Volume: calculated and measured

Ni2SbTe2 (P63/mmc)
- calculated, DFT-PBE: 21.53 Å³/atom
- calculated, r2SCAN+rVV10: 20.83 Å³/atom
- calculated, DFT (LDA): 19.97 Å³/atom
- calculated, DFT (r2SCAN): 21.73 Å³/atom
- calculated, rev-vdW-DF2: 20.86 Å³/atom
- expt.: 20.63 Å³/atom (diffraction)
- expt.: 20.75 Å³/atom (diffraction)

C24H20Cl2O2 (P-1)
- calculated, r2SCAN+rVV10: 9.62 Å³/atom
- expt.: 10.53 Å³/atom (293 K, diffraction)

K2Cu2(SO4)3 (P212121)
- calculated, r2SCAN+U: 14.16 Å³/atom
- calculated, DFT (r2SCAN): 14.16 Å³/atom
- expt.: 14.09 Å³/atom (293 K, diffraction)

C5H11NO2S (P21)
- calculated, r2SCAN+rVV10: 8.65 Å³/atom
- expt.: 9.02 Å³/atom (diffraction)

Na3AgO2 (Ibam)
- calculated, hybrid DFT (HSE06): 14.63 Å³/atom
- calculated, DFT-PBE: 15.16 Å³/atom
- calculated, DFT-PBEsol: 14.49 Å³/atom
- calculated, MACE-MPA-0 (machine-learned potential): 15.32 Å³/atom
- calculated, DFT (r2SCAN): 14.44 Å³/atom
- expt.: 14.74 Å³/atom (diffraction)
- expt.: 14.68 Å³/atom (diffraction)

C10H5F4MnO2 (P-1)
- calculated, r2SCAN+rVV10: 10.58 Å³/atom
- expt.: 12.01 Å³/atom (293 K, diffraction)

CoC4O4·4H2O (C2/c)
- calculated, r2SCAN+U+rVV10: 9.06 Å³/atom
- expt.: 9.44 Å³/atom (298 K, diffraction)

C4H15B11Br6Si (P-1)
- calculated, PET-MAD-S 1.6+D3(BJ) (machine-learned potential): 13.27 Å³/atom
- calculated, HSE06+D3: 13.62 Å³/atom
- calculated, r2SCAN+rVV10: 13.15 Å³/atom
- calculated, rVV10: 13.03 Å³/atom
- expt.: 13.51 Å³/atom (150 K, diffraction)